First-principles data

[HSE06@PBE] HfPtSi (space group F-43m, no. 216): calculated minimum direct band gap = 2.727 eV
[WC] MgAl2O4 spinel, at 3 GPa: calculated minimum direct band gap = 5.387 eV
[HSE06@PBE] B6As (space group R-3m): calculated minimum direct band gap = 3.540 eV; vs measured: B6As (R-3m): smallest direct gap 3.46 eV (film, room-temperature spectroscopic ellipsometry)
[DFT (PBE)] Ga2InN3 (space group P3m1, no. 156): calculated minimum direct band gap = 0.507 eV